{"compound": "intermetallic Sc2TcIn", "space_group": "#123", "method": "DFT (r2SCAN)", "formation enthalpy [eV per atom]": -0.45}
{"compound": "In5Sb4Te", "space_group": "#82", "method": "r2SCAN+rVV10", "formation enthalpy [eV per atom]": -0.17}
{"compound": "Rh2Ge3Te3", "space_group": "#148", "method": "r2SCAN+rVV10", "formation enthalpy [eV per atom]": -0.43}
{"compound": "K3Cu4Se4", "space_group": "C2/m", "method": "DFT (r2SCAN)", "formation enthalpy [eV per atom]": -0.76}
{"compound": "beryllium chromium fluoride BeCrF6", "space_group": "#148", "method": "r2SCAN+U", "formation enthalpy [eV per atom]": -2.85}
{"compound": "mercury hafnium chloride Hg2HfCl6", "space_group": "#2", "method": "HSE06+D3", "formation enthalpy [eV per atom]": -1.43}
{"compound": "cubic YOF", "space_group": "#216", "method": "hybrid DFT (HSE06)", "formation enthalpy [eV per atom]": -4.00, "observed": "YOF (R-3m): formation enthalpy -1235 kJ/mol (powder, 298 K, oxide melt drop solution calorimetry)"}
{"compound": "cesium sodium rhodium fluoride Cs2NaRhF6", "space_group": "#225", "method": "r2SCAN+rVV10", "formation enthalpy [eV per atom]": -2.69}